Computed values

cubic ordered PtIn0.5Ga1.5 (Pn-3m, No. 224) | DFT (PBEsol) | volume 18.5 Å³ per atom
monoclinic HfTaSe2Te2 (P2/m, No. 10) | rVV10 | volume 26.9 Å³ per atom
tetragonal FeNi2W (P4/mmm, No. 123) | MACE-MPA-0 (machine-learned potential) | volume 11.9 Å³ per atom
LiScSi2O6 pyroxene (C2/c, No. 15) | hybrid DFT (HSE06) | volume 11.1 Å³ per atom; vs experiment: volume 11.02 Å³/atom (diffraction)
orthorhombic perovskite SrNbO3 | MACE-MPA-0 (machine-learned potential) | volume 13.4 Å³ per atom; vs experiment: volume 13.07 Å³/atom (diffraction)
orthorhombic ordered SnSe1.5Te0.5 (Pmn21, No. 31) | r²SCAN+D3(BJ) | volume 27.8 Å³ per atom
triclinic SrPS4 (P-1, No. 2) | DFT (PBEsol) | volume 24.3 Å³ per atom
triclinic K2In2IBr5 (P1, No. 1) | DFT (PBEsol) | volume 36.4 Å³ per atom
monoclinic In4Sb4Se3S (Cm, No. 8) | HSE06+D3 | volume 33.3 Å³ per atom
tetragonal CaPd4P2 (P42/mnm, No. 136) | MACE-MPA-0 (machine-learned potential) | volume 16.2 Å³ per atom
monoclinic CoAg3TiAl3 (P2, No. 3) | DFT (PBEsol) | volume 15.1 Å³ per atom
orthorhombic CsTe (Pbam, No. 55) | DFT (PBEsol) | volume 42.7 Å³ per atom
cubic Zr4Au4Al3Ga (P-43m, No. 215) | DFT (PBEsol) | volume 20.3 Å³ per atom
Ni9Al2Ga (P4/mmm) | DFT (PBEsol) | volume 10.9 Å³ per atom
trigonal Rb3ClBr2 (P-3m1, No. 164) | DFT (PBEsol) | volume 38.3 Å³ per atom
orthorhombic Ir4CoRu4 (Imm2, No. 44) | DFT (PBEsol) | volume 13.3 Å³ per atom